* epsilon-ZrH2 (I4/mmm), external pressure of 4 GPa: DFT (PBEsol) atomic volume 8.7 Å³ per atom; vs observed: ZrH2 (I4/mmm) at ambient pressure: volume = 9.13 Å³/atom (diffraction)
* rhombohedral MgCN2 (R-3m), +1.2% (0001) biaxial strain: DFT (PBEsol) atomic volume 11.1 Å³ per atom
* cubic W3Nb (Pm-3m): PET-MAD-S 1.6 (machine-learned potential) atomic volume 16.7 Å³ per atom
* aurostibite (AuSb2): DFT-LDA atomic volume 24.8 Å³ per atom; vs observed: volume = 24.60 Å³/atom (diffraction)
* trigonal SrMg2N2 (P-3m1), +0.8% (0001) biaxial strain: DFT (r2SCAN) atomic volume 14.5 Å³ per atom
* defect chalcopyrite HgGa2Te4: PET-OMAD-S (machine-learned potential) atomic volume 31.2 Å³ per atom
* cubic Laves phase SrIr2, -1.5% (001) biaxial strain: DFT (PBEsol) atomic volume 18.4 Å³ per atom
* rhombohedral MgZnO2 (R3m), +2.25% uniaxial strain parallel to [11-20]: PBE+D3 atomic volume 12.3 Å³ per atom